Calculated properties

Task: estimate the PBEsol result for RuIr4Si5 [No. 65].
Answer: mean atomic volume 13 Å³/atom

Task: estimate the PBEsol result for PbCdSnTe3 [P3m1] (+1.2% biaxial strain in the (0001) plane).
Answer: mean atomic volume 31 Å³/atom

Task: estimate the HSE06 result for Cr3GaC2 [No. 194] (uniaxial [11-20] strain of -0.5%).
Answer: total magnetic moment per atom 1.0 μ_B/atom

Q: What does PBEsol give for Sr2CrTaO6 [No. 124] (remark: not the ground state; doubtful: the gap is so narrow that the bands may be inverted)?
A: The harmonic mean of the directional hole effective masses is 1.960 m_e.

Task: estimate the OFR2 result for Cd4SSe2Te [No. 123] (1.5 GPa).
Answer: density of states within about 0.2 eV of the Fermi energy 0.133 states/eV per atom

Task: estimate the PET-OMat-S (machine-learned potential) result for La3BiSe2 [No. 164].
Answer: formation energy from the elements -1.7 eV/atom

Q: What does PBEsol give for Rb2O [I41/amd]?
A: The mean atomic volume is 28 Å³/atom.
Experimentally, Rb2O (Fm-3m) has a volume of 25.52 Å³/atom (diffraction).

Task: estimate the HSE06 result for fergusonite YNbO4 [No. 15] (under biaxial strain of -1.5% in the (010) plane).
Answer: largest Nb–ligand distance in the first coordination shell 1.907 Å and strain component in the direction normal to (010) 1.123 %